formula & symmetry & system & method & remark & result & experiment \\
\hline
In3Ga4P6As & #8 & - & GGA-PBEsol & - & calculated largest Eg near the Fermi energy 0.885 eV; calculated energy separation between the highest filled and lowest empty states 0.885 eV & - \\
TlSnBr3 & #161 & Cs replacing Tl (Cs_Tl), 1 out of 6 & GGA-PBEsol & - & calculated largest Eg near the Fermi energy 1.254 eV; calculated energy separation between the highest filled and lowest empty states 1.254 eV & - \\
Ag2GeS3 & #8 & Te replacing S (Te_S) (next to 2 Ag and 2 Ge), 1 out of 18 & optPBE-vdW & - & calculated largest Eg near the Fermi energy 0.377 eV; calculated energy separation between the highest filled and lowest empty states 0.377 eV & Ag2GeS3 (Cmc21): optical gap 2.04 eV (extrapolated as for an indirect gap, at an unstated temperature, by diffuse reflectance, on a polycrystalline sample) \\
wurtzite AlN & P63mc & Au substituting for Al, 1 in 36 & GGA-PBEsol & - & calculated largest Eg near the Fermi energy 2.652 eV; calculated energy separation between the highest filled and lowest empty states 0.000 eV & undoped AlN (adamantine, P63mc): band gap 6.2 eV (300 K) \\
Zn4S2SeTe & P-4m2 & neutral Se-on-Te antisite, 32-atom cell & r2SCAN0 & - & calculated largest Eg near the Fermi energy 2.897 eV; calculated energy separation between the highest filled and lowest empty states 2.897 eV & - \\
CuAl3As2Se2 & P-4m2 & Ge substituting for Al (next to 2 As and 2 Se), 1 in 12 & HSE & - & calculated largest Eg near the Fermi energy 0.600 eV; calculated energy separation between the highest filled and lowest empty states 0.000 eV & - \\
ordered Mg0.75Zn0.25O & #12 & neutral Zn-on-Mg antisite (Zn_Mg) (site 2 of 3), simulation box of 32 atoms & HSE & - & calculated largest Eg near the Fermi energy 3.934 eV; calculated energy separation between the highest filled and lowest empty states 3.934 eV & - \\
low-temperature monoclinic BiPO4 & - & - & DFT-LDA & - & calculated largest Eg near the Fermi energy 3.550 eV; calculated energy separation between the highest filled and lowest empty states 3.550 eV & band gap 4.49 eV (powder, diffuse reflectance) \\
Cs2TaSI5 & #107 & - & DD-RSH-CAM & - & calculated largest Eg near the Fermi energy 2.580 eV; calculated energy separation between the highest filled and lowest empty states 2.580 eV & - \\
LiIO3 & P3 & Pb substituting for Li, 1 in 6 & GGA-PBEsol & - & calculated largest Eg near the Fermi energy 2.126 eV; calculated energy separation between the highest filled and lowest empty states 0.000 eV & undoped LiIO3 (P63): band gap 4.0 eV (298 K) \\
HgZn2SSe2 & #6 & - & PBE0 & - & calculated largest Eg near the Fermi energy 1.961 eV; calculated energy separation between the highest filled and lowest empty states 1.961 eV & - \\
MgCd5S6 & R3 & Zn substituting for Cd (site 3 of 3), 1 in 20 & HISS & - & calculated largest Eg near the Fermi energy 3.073 eV; calculated energy separation between the highest filled and lowest empty states 3.073 eV & - \\
ordered MoS0.5Se1.5 & #25 & - & RS-DDH & - & calculated largest Eg near the Fermi energy 1.172 eV; calculated energy separation between the highest filled and lowest empty states 1.172 eV & - \\
Pb4SnS5 & #12 & neutral S self-interstitial (S_i), simulation box of 30 atoms & HSE & - & calculated largest Eg near the Fermi energy 0.983 eV; calculated energy separation between the highest filled and lowest empty states 0.983 eV & undoped Pb0.8Sn0.2S (alloy, Pnma): band gap 1.22 eV (295 K, diffuse reflectance) \\
PbHfO3 & #160 & neutral missing O atom (v_O), simulation box of 35 atoms & PBEsol0 & doubtful & calculated largest Eg near the Fermi energy 2.269 eV & undoped PbHfO3 (perovskite, Pbam): band gap 3.4 eV (optical measurement) \\
Mg3Zn4O7 & C2/m & neutral Zn vacancy (site 2 of 2), 28-atom cell & DD-RSH-CAM & doubtful: the run may have ended in a false, metastable or unconverged electronic or spin state & calculated largest Eg near the Fermi energy 3.355 eV; calculated energy separation between the highest filled and lowest empty states 0.000 eV; highest spin magnetic moment among all atomic sites 0.661 μB & - \\